[PET-MAD-S 1.6+D3(BJ) (machine-learned potential)] Ba4Ge3O10 [#139], ε_[110] = -0.75%, uniaxial: ΔE vs. the undeformed cell = 0.650 meV atom⁻¹, uniaxial stress (tension positive) = -2.105 GPa
[BEEF-vdW] SO3 [P21/c]: calculated band gap = 5.11 eV
[r2SCAN meta-GGA] ordered CdSe0.5Te0.5 [#129]: enthalpy of formation = -0.51 eV atom⁻¹
[HSE06 hybrid DFT] CuCd2AlS4 [I-4], on the lattice of CuHg2AlS4: lowest optical phonon frequency at Γ (imaginary shown as negative) = 65.69 1/cm
[r2SCAN+rVV10] V2MgS6 [#12], ε_biax = -3% in the (001) plane: calculated direct band gap = 0.999 eV
[SOGGA] Fe2BaC2 [#139], ε_biax = +3% in the (001) plane (remark: without LO-TO splitting): highest-frequency Γ mode without LO–TO splitting = 606 1/cm
[DFT (PBEsol)] ZnNaCl3 [#148]: atomic volume = 21.8 Å³ per atom
[r2SCAN meta-GGA] ZnS [#156], ε_biax = +2% in the (11-20) plane: lowest optical phonon frequency at Γ (imaginary shown as negative) = 27.56 1/cm, average ε∞ = 5.431, direction-averaged n(0) = 2.330 [observed: unstrained ZnS (phase not stated): electronic permittivity 5.2, refractive index 2.36 (optical region)]
[HSE06 hybrid DFT] HfAu2BaSe3S [#1], lattice parameters set to BaAg2HfSe3S values: calculated band gap = 1.24 eV
[MACE-MPA-0 (machine-learned potential)] AuAg2Zr [#139]: elastic stiffness constant C44 = 50.22 GPa, Poisson's ratio (Voigt–Reuss–Hill average) = 0.373, vL (polycrystal) = 3.716 km s⁻¹, polycrystalline shear wave velocity = 1.672 km s⁻¹, Debye temperature ΘD from the average sound velocity = 212.3 K
[revTPSS] Rh2AuZn3 [Cmmm] (remark: doubtful: it includes the strain energy of another functional's geometry): enthalpy of formation = -0.41 eV atom⁻¹
[DFT (PBEsol)] CsPS2 [R-3m]: mh* (harmonic average over directions) = 0.423 m_e, Hill-averaged shear modulus GH = 35.08 GPa, Young's modulus (Voigt–Reuss–Hill average) = 85.35 GPa, elastic stiffness constant C11 = 98.89 GPa, elastic stiffness constant C12 = 14.40 GPa
[DFT (PBEsol)] FeVF6 [#148] (remark: without LO-TO splitting): highest-frequency Γ mode without LO–TO splitting = 562 1/cm
[GLLB-SC] reidite (ZrSiO4) [#88], ε_biax = +0.8% in the (001) plane: calculated direct band gap = 7.510 eV
[PBE0-1/3] ordered Hg0.75Zn0.25Te [#6], -3.6% uniaxial deformation along [100], cell otherwise fixed: calculated band gap = 1.74 eV
[HSE06 hybrid DFT] SnWO4 [#52], ε_biax = +1.5% in the (001) plane (remark: without LO-TO splitting): highest-frequency Γ mode without LO–TO splitting = 999 1/cm [observed: unstrained SnWO4 (Pnna): highest zone-centre phonon 778 cm⁻¹ (powder, micro-Raman spectroscopy)]